Simulation summary

Task: estimate the PBEsol result for Ti4Co5Ni (P4/mmm) (-0.5% biaxial strain in the (110) plane) (remark: doubtful).
Answer: net spin moment 0.08 μB per atom

Task: estimate the WC result for In₂NiSn (No. 156).
Answer: DOS within ~0.2 eV of E_F 0.534 states/eV per atom

Task: estimate the LDA result for RuNiGa₂ (No. 123) (+1.5% [100]/[001] shear strain).
Answer: total density of states (TDOS) at E_F 0.350 states/eV per atom, average Fermi velocity 5.476 10⁵ m/s, E_strained − E_unstrained 0.821 meV atom⁻¹ and σ_shear 1.401 GPa

Q: What does r2SCAN give for B2 MgSc (-1.6% [110] uniaxial strain)?
A: The DOS within ~0.2 eV of E_F is 1.070 states/eV per atom, the average Fermi velocity is 3.618 10⁵ m/s, the E_strained − E_unstrained is 1.345 meV atom⁻¹ and the tension-positive uniaxial stress is -1.198 GPa.

Q: What does LDA+U give for GdNi5 (P6/mmm) (+1.5% uniaxial strain along [11-20])?
A: The calculated band-gap energy is 0.00 eV.

Q: What does GW (G₀W₀@PBE) give for AlN (F-43m) (-2% biaxial strain in the (111) plane)?
A: The calculated minimum direct band gap is 5.778 eV.
In the lab, AlN (F-43m) shows a smallest direct gap of 5.93 eV (film, spectroscopic ellipsometry).

Q: What does r2SCAN give for rosiaite-type lead metaantimonate (+0.8% (101̄0) biaxial strain) (remark: without LO-TO splitting)?
A: The highest Γ-point phonon frequency is 655 cm-1.

Task: estimate the r2SCAN+rVV10+SOC result for Al₄Te₃ (No. 166).
Answer: DOS within ~0.2 eV of E_F 0.350 states/eV per atom

Task: estimate the r2SCAN result for fcc elemental gallium.
Answer: DOS within ~0.2 eV of E_F 0.374 states/eV per atom and ΔE relative to Cmce 134.2 meV atom⁻¹

Task: estimate the r2SCAN+rVV10 result for TaSTe (No. 160).
Answer: calculated band-gap energy 0.00 eV

Q: What does SevenNet-0 (machine-learned potential) give for Ru₅Ni (No. 187)?
A: The Hill-averaged shear modulus G_H is 26.20 GPa, the E_Hill is 76.23 GPa, the elastic stiffness constant C11 is 302.4 GPa, the elastic stiffness constant C12 is 265.8 GPa, the elastic stiffness constant C13 is 260.1 GPa and the elastic stiffness constant C33 is 359.9 GPa.

Task: estimate the PBEsol result for Re₂Cr (No. 164).
Answer: V/N 13.7 Å³/atom

Q: What does LDA give for SnSrTi₂O₆ (No. 225)?
A: The Hill-averaged shear modulus G_H is 110.7 GPa, the E_Hill is 281.2 GPa, the elastic stiffness constant C11 is 363.3 GPa, the elastic stiffness constant C12 is 123.4 GPa and the elastic stiffness constant C44 is 105.0 GPa.

Q: What does PBE+D3 give for a sheet of Sn₃S₄Se₂ (remark: doubtful)?
A: The electron effective mass m* is 0.34 m_e.

Q: What does PBE give for Ga8P7As (F-43m) (+2.25% biaxial strain in the (111) plane) (remark: doubtful)?
A: The ε_zz (z normal to the (111) plane) is -0.872 %.

Q: What does PBEsol give for K2ClBr (R-3m) (-3% biaxial strain in the (0001) plane)?
A: The cell parameter a is 4.368 angstrom, the lattice parameter c is 22.82 angstrom, the crystallographic density D_x is 2.556 g cm⁻³, the average nearest-neighbour interatomic distance is 3.133 angstrom, the minimum distance from K to its nearest neighbors is 3.106 angstrom and the maximum distance from K to its first-shell neighbors is 3.213 angstrom.

Task: estimate the PET-OMat-S (machine-learned potential) result for MgW (No. 65) (-1% (010) biaxial strain).
Answer: V/N 16.9 Å³/atom
As measured, unstrained MgW (P2/c) has a volume of 32.58 Å³/atom (diffraction).

Task: estimate the LDA result for HfV₄C₃ (No. 194) (external pressure of 5 GPa).
Answer: V/N 10.5 Å³/atom

Task: estimate the PBEsol result for a sheet of GaSbSe2Te (+3% biaxial strain in its plane).
Answer: E_strained − E_unstrained 12.66 meV atom⁻¹ and average in-plane stress (tensile positive) 2.480 N/m

Q: What does rev-vdW-DF2 give for ScGe₂SbSe₅ (No. 156) (ε_biax = -2.25% in the (0001) plane, all other strains zero) (remark: doubtful: the gap is so narrow that the bands may be inverted)?
A: The directional harmonic mean hole mass ⟨1/m_h*⟩⁻¹ is 0.587 m_e.

Q: What does PBE+D3(BJ) give for AuBSe2 (P3m1) (-1.5% biaxial strain in the (0001) plane)?
A: The cell parameter a is 3.015 angstrom, the lattice parameter c is 9.415 angstrom, the crystallographic density D_x is 8.192 g cm⁻³, the average nearest-neighbour interatomic distance is 2.246 angstrom, the minimum distance from B to its nearest neighbors is 1.981 angstrom and the maximum distance from B to its first-shell neighbors is 2.007 angstrom.

Q: What does SCAN give for Ba₂ScNbO₆ (No. 123)?
A: The V/N is 14.1 Å³/atom.

Task: estimate the PBE+D3(BJ) result for Ga₄Te₃S (No. 156).
Answer: cell parameter a 3.974 angstrom, lattice parameter c 16.25 angstrom, crystallographic density D_x 5.184 g cm⁻³, average nearest-neighbour interatomic distance 2.523 angstrom, minimum distance from Te to its nearest neighbors 2.648 angstrom and maximum distance from Te to its first-shell neighbors 2.654 angstrom

Q: What does PBE give for Fe₄GeSi₄ (No. 11)?
A: The V/N is 12.7 Å³/atom.